Calculated properties

FeB-type TiSi (Pnma); DFT (r2SCAN); V/N 14.8 A^3/atom
rhombohedral BaGaNbO₆Sr (No. 166), (2,2) superlattice; DFT (PBEsol); V/N 12.6 A^3/atom
ZrTiGe (P4/nmm); DFT (PBEsol); V/N 17.6 A^3/atom
fluorite-type CuAl2 (Fm-3m); BEEF-vdW; V/N 16.2 A^3/atom [experiment: CuAl2 (I4/mcm): volume 14.96 Å³/atom (diffraction)]